Calculations on Ge₂PtTb₂ in No. 12 with DFT-PBE yield a volume of 21 Å³ per atom.
Calculations on O₂V in No. 60 (without spin polarization) with DFT-r2SCAN yield a calculated electronic band gap of 0.0 eV. In experiments on O2V (phase not stated), the band gap is 0.6 eV (approximate value).
With DFT-HSE06, we obtain for Au₂HgSe₂ in No. 15 a calculated E_g^dir of 3.36 eV and a crystal density of 6.60 g/cc.
Calculations on AsCa₂ in No. 139 with r2SCAN+rVV10 yield a crystal density of 3.19 g/cc, an atomisation energy per atom of 3.63 eV atom⁻¹ and an electronic density of states at the Fermi level N(E_F) of 0.202 per eV per atom.
Calculations on Ba3P14 in P-1 with r2SCAN+rVV10 yield a volume of 27 Å³ per atom. Experimentally, Ba3P14 (P21/c) has a volume of 24.94 Å³/atom (diffraction).
Calculations on As₃LiMg₂Sr₂ in No. 194 with r2SCAN+rVV10 yield a volume of 24 Å³ per atom.
With DFT-r2SCAN, we obtain for Cs₃N₃Se in No. 113 (remark: the crystal is unstable) an energy released on O₂ uptake of 3.93 eV per molecule.
Calculations on CdCsI₃ in No. 221 with DFT-r2SCAN yield a volume of 43 Å³ per atom.
With DFT-PBE, we obtain for Ga₃Sc₅Y in No. 182 a largest site-resolved magnetic moment of 0.16 μB, a J_s of 0.00 T, an absolute DOS spin polarization at E_F of 0.0 % and an energy gain of the FM state over the most stable alternative spin configuration of 0.0 meV per magnetic atom.
Calculations on CsKCrI4 in P-4n2 with DFT-r2SCAN yield a magnetic moment of 0.0 Bohr magnetons per atom.
With DFT-PBEsol, we obtain for C₂RhU₂ in No. 139 a f-electron excitation energy to the unoccupied bands in the Hubbard-I approximation of 2.1 eV.
Calculations on CaIn₂S₄ in No. 164 (gap: HSE06, wavelength: 589, thickness: 500) with r2SCAN+rVV10 with independent particles and HSE06's gap, at long wavelengths yield a long-wavelength refractive index (IPA) of 2.29 and an IPA birefringence Δn(0) in the static limit of 0.106.
With r2SCAN+D4, we obtain for AgLiPS₃ in No. 162 a volume of 18 Å³ per atom.
With r2SCAN+U, we obtain for F₃KTi in No. 166 a largest site-resolved magnetic moment of 1.39 μB, a J_s of 0.00 T and an energy gain of the FM state over the most stable alternative spin configuration of -21 meV per magnetic atom.
Calculations on CaO₄Ti₂ in No. 63 with DFT-r2SCAN yield a magnetic moment of 0.0 Bohr magnetons per atom.
With DFT-r2SCAN, we obtain for BiIrMgNaO₆ in No. 4 a crystal density of 7.69 g/cc, an energy above the convex hull of competing phases of -1 meV per atom and an atomisation energy per atom of 4.46 eV atom⁻¹.
With DFT-HSE06, we obtain for AgLaSe in P4/nmm a calculated electronic band gap of 0.0 eV.
With an optimally tuned hybrid (PBE-based), we obtain for BeF₄LiRb in No. 173 a short-range HFX fraction α_SR (tuned) of 48.4 % and a Wannier spread Ω of the orbital used for tuning of 1.48 Å².
Calculations on Ba₂KLaS₄ in No. 65 with r2SCAN+rVV10 yield a formation enthalpy of -2.3 eV atom⁻¹.
With PBE0, we obtain for chalcopyrite TlAgSe2 in I-42d a volume of 29 Å³ per atom. Measurements on TlAgSe2 (P-31m) find a volume of 28.01 Å³/atom (diffraction).
With DFT-r2SCAN, we obtain for CuF₆K₂ in No. 139 a calculated electronic band gap of 0.2 eV.
With DFT-r2SCAN, we obtain for AsCo₆W₆ in No. 166 a volume of 13 Å³ per atom.
Calculations on Li3Ni4O7 in R3 with DFT-r2SCAN yield a calculated electronic band gap of 0.4 eV.
With r2SCAN+rVV10, we obtain for I₅SbSr₄ in No. 65 a crystal density of 4.23 g/cc, an energy above the convex hull of competing phases of 27 meV per atom and an atomisation energy per atom of 3.57 eV atom⁻¹.